We ran r2SCAN on a (100)-oriented marcasite-type CuSe₂ surface (7.6 Å slab) and found that its calculated E_g is 0.0 eV. As measured, bulk CuSe2 (Pa-3) has a band gap of 0 eV (a metal, no gap).
We ran PBE on neutral Zr_Hf in HfZrW₄ [F4̄3m] (24-site supercell, all Δμ = 0 relative to the elemental phases) and found that its formation energy E_f is 0.1 eV.
When neutral Sb_Se (site 5 of 7) in GeBi₃SbSe₇ [P3m1] (36-site supercell, all Δμ = 0 relative to the elemental phases) is calculated with PET-MAD-S 1.6 (machine-learned potential) (remark: doubtful: it includes the strain energy of another functional's geometry), the formation energy E_f is 1.5 eV.
When neutral v_P in BaRu₂P₂ [I4/mmm] (25-site supercell, all Δμ = 0 relative to the elemental phases) is calculated with PBEsol, the formation energy E_f is 5.0 eV.
When a (101̄0)-oriented Pt₂Al₃ surface [P3̄m1] (10.9 Å slab) is calculated with PBEsol, the surface energy σ is 2.1 J m⁻².
We ran r2SCAN on a neutral Ta vacancy in TiTaSi4 [F222] (36-atom cell, from the pure elements) and found that its formation energy E_f is 3.7 eV.
When NiAl [R-3m] is calculated with MACE-MPA-0 (machine-learned potential), the ΔH_f is -0.4 eV/atom. As measured, NiAl (CsCl type, Pm-3m) has a formation enthalpy of -28.3 kcal/mol (298 K).
When Sr₂PH [P3m1] is calculated with HSE06, the calculated min. direct gap is 2.236 eV.